| formula | symmetry | case | theory | remark | net spin moment [Bohr magnetons per atom] | experiment |
|---|---|---|---|---|---|---|
| CoRhFe2 | Cmmm | - | r²SCAN+rVV10 | - | 2.24 | - |
| FeMnF4 | P-4m2 | - | r2SCAN meta-GGA | - | 0.00 | - |
| Ni3Pd3FeMn | Amm2 | - | DFT (PBEsol) | - | 1.19 | - |
| ordered MnS0.5Se0.5 | P4mm | - | DFT-LDA | - | 0.00 | - |
| FeMnSi4 | I422 | - | DFT (PBEsol) | - | 0.30 | - |
| RuBiO3 | R-3 | - | PBE+D3(BJ) | - | 0.20 | - |
| YMn16Ga12 | I-43m | - | DFT (PBE) | - | 1.69 | - |
| HoB2 | P6/mmm | +2% (0001) biaxial strain | r2SCAN meta-GGA | - | 1.33 | HoB2 (P6/mmm): net moment = 3 μB/atom (in a field of 5 T, at 2 K, by magnetisation, on a single crystal) |
| Co3Zr3Ge2Si | P-6 | - | DFT-LDA | doubtful | 0.00 | - |
| Mo2FeAgO8 | P2/c | - | PBE+U | - | 0.42 | - |
| Co7Si4 | P-6m2 | ferromagnetic configuration | DFT-LDA | - | 0.10 | - |
| cubic double perovskite WNiSr2O6 | - | -2.4% biaxial strain in (111), no Poisson relaxation | DFT (PBEsol) | - | 0.20 | - |
| Cu3Au-type Zn3Mn | - | using the TiZn3 cell parameters | DFT (PBE) | - | 0.75 | - |
| CrPCl | - | 2D sheet, uniaxial strain of +3% in the sheet plane, transverse to the shortest primitive vector | DFT (PBE) | - | 0.67 | - |
| Ag2Co3Ce | P6/mmm | - | DFT (PBEsol) | doubtful | 0.50 | - |
| TiZn2 | Fd-3m | started as R32 | DFT (PBEsol) | - | 0.35 | - |
| MnZnOTe | P3m1 | +2% biaxial strain in the (0001) plane | PBE+U | - | 1.25 | - |
| NbV3O8 | Cm | spins ferromagnetic | r2SCAN meta-GGA | - | 0.33 | - |
| B2 CoFe | Pm-3m | - | DFT (PBE) | - | 2.25 | saturation moment per atom = 2.4 μB (nearly complete atomic order) |
| Co | I4/mmm | - | r2SCAN meta-GGA | doubtful: it relaxed to a cell whose proportions differ from the given one's by over 8% | 1.96 | Co (hcp, P63/mmc): saturation moment per atom = 1.7 μB |
| AlCoIr2 | P3m1 | - | DFT (PBEsol) | doubtful | 0.28 | - |
| VPt3 | Pm-3m | - | r2SCAN meta-GGA | - | 0.35 | saturation moment per atom = 0.025 μB (4.2 K, high-field magnetization to 150 kOe) |
| Pb2FeTaO6 | P4/mmm | - | DFT (PBEsol) | - | 0.36 | - |
| CuFeRe2 | Pmm2 | - | DFT (PBE) | - | 0.37 | - |
| Ga2EuS2Se2 | Pm | - | DFT (PBE) | - | 1.00 | - |
| CrWCN | I-4m2 | at 6 gigapascals | DFT-LDA | - | 0.37 | - |
| CuMn7C2 | P4/mmm | - | DFT-LDA | doubtful | 0.26 | - |
| Rb2MnI6O18 | R-3 | - | PBE+U | - | 0.11 | - |
| Co8Nb3Ti | P-4m2 | -1.5% biaxial strain in (001), no Poisson relaxation | DFT (PBE) | - | 0.20 | - |
| PtCo2Nb | P4/mmm | - | DFT-LDA | - | 0.14 | - |
| TaFeCa2O6 | P4/mmm | - | DFT (PBE) | doubtful | 0.31 | - |
| SnAlCr4C2 | P-6m2 | - | LAK | - | 0.66 | - |